NbP (space group P6̄m2), under 2.5 GPa
functional: DFT (PBE)
volume: 15.8 Å³ per atom

LaBiIn₂O₆ (space group P3̄m1)
functional: PBE+D3
volume: 15.7 Å³ per atom

fcc Ru
functional: DFT (PBE)
volume: 13.8 Å³ per atom
experimental value: Ru (P63/mmc): volume 13.57 Å³/atom (diffraction)

K3SbS4 (space group Cmc21), +2% biaxial strain in the (001) plane
functional: DFT (PBE)
volume: 31.8 Å³ per atom
experimental value: unstrained K3SbS4 (Cmc21): volume 29.12 Å³/atom (diffraction)

Mn₇CuPt₂O₁₂ (space group C2)
functional: r2SCAN meta-GGA
magnetic moment per atom: 0.27 μ_B/atom

Pb₂CdCl₆ (space group I4/mmm)
functional: DFT (PBE)
ΔHf: -0.98 eV per atom

TaSnTe₄ (space group P2/m)
functional: PBE+D3(BJ)
ΔHf: -0.21 eV per atom

beta-Zn₂P₂O₇
functional: DFT (PBE)
calculated band-gap energy: 3.61 eV

Sc₂In₃AlN₆ (space group Cm)
functional: MACE-MPA-0 (machine-learned potential)
volume: 11.8 Å³ per atom

Na3AsSe4 (space group P-421c), at 3 GPa
functional: PET-OMAD-S (machine-learned potential)
volume: 21.8 Å³ per atom

CsGaOSe (space group Pmm2)
functional: WC
calculated band-gap energy: 0.00 eV

ordered SnS₀.₅Se₀.₅ (space group Pmn2₁)
functional: MACE-MPA-0 (machine-learned potential)
remark: doubtful: it includes the strain energy of another functional's geometry
ΔHf: -0.44 eV per atom

Ti2W3 (space group Fmmm), -1.5% biaxial strain in the (010) plane
functional: r2SCAN meta-GGA
density of states N(E) averaged over approximately EF ± 0.2 eV: 1.036 states/eV per atom
strain energy: 8.047 meV per atom
average in-plane stress (tensile positive): -5.483 GPa

hcp Sc (space group P63/mmc)
functional: DFT (PBEsol)
density of states N(E) averaged over approximately EF ± 0.2 eV: 2.018 states/eV per atom
average vF: 2.287 10⁵ m/s

hexagonal Ge₂Sb₂Te₅, (0001) in-plane biaxial strain of -2.4%, no out-of-plane cell relaxation
functional: rVV10
remark: without LO-TO splitting
highest optical phonon frequency at Γ: 167 cm-1
experimental value: unstrained Ge2Sb2Te5 (alloy, P-3m1): highest zone-centre phonon 173.4 cm⁻¹ (Raman scattering at 633 nm)

Mn2NAs (space group P-6m2)
functional: r2SCAN meta-GGA
density of states N(E) averaged over approximately EF ± 0.2 eV: 0.613 states/eV per atom
average vF: 3.122 10⁵ m/s
spin polarization near EF: -26.99 %
largest on-site spin moment: 2.166 μ_B